* tetragonal MgSe (P4₂/mnm): r²SCAN volume per atom 27.3 Å³/atom
* hexagonal ThGa₂ (P6/mmm), nonmagnetic calculation: r²SCAN+rVV10 volume per atom 21.9 Å³/atom; vs measured: ThGa2 (P6/mmm): volume 22.17 Å³/atom (diffraction)
* tetragonal ordered IrGa₀.₂₅Al₀.₇₅ (P4/mmm): r²SCAN volume per atom 13.5 Å³/atom
* tetragonal CsY₁₀O₁₀ (I4/mmm): r²SCAN+rVV10 volume per atom 23.6 Å³/atom